Compound; Space group; Case; measured; Theory; Average volume per atom [Å^3/atom]
GeAs2Se5; P1; no spin; -; r²SCAN+rVV10; 30.4
Mg4BAsSe4; P6_3mc, no. 186; -; -; r²SCAN+rVV10; 19.2
TlRuO4; Imma, no. 74; -; -; r2SCAN meta-GGA; 12.8
Ca2Bi2(PO4)3Cl; P1, no. 1; -; -; r²SCAN+rVV10; 15.3
SnC (tin carbide); P2_1/m, no. 11; -; -; r²SCAN+rVV10; 21.7
LiSbF6; R-3; -; -; r2SCAN meta-GGA; 12.7
SrGaO; P4/nmm; -; -; r2SCAN meta-GGA; 20.4
Al3MoO6; Ia-3, no. 206; -; -; r²SCAN+U; 9.7
Fe2O3 (ferric oxide); I4_1/amd, no. 141; -; Fe2O3 (R-3c): volume = 10.06 Å³/atom (diffraction); r²SCAN+U; 11.2
NiFe2V4B7N7Br6Cl8; P1, no. 1; -; -; r²SCAN+rVV10; 17.4
MnAu6Zn; I4mm, no. 107; -; -; r2SCAN meta-GGA; 16.8
CoMnIn2O6; Pm, no. 6; -; -; r²SCAN+U; 11.5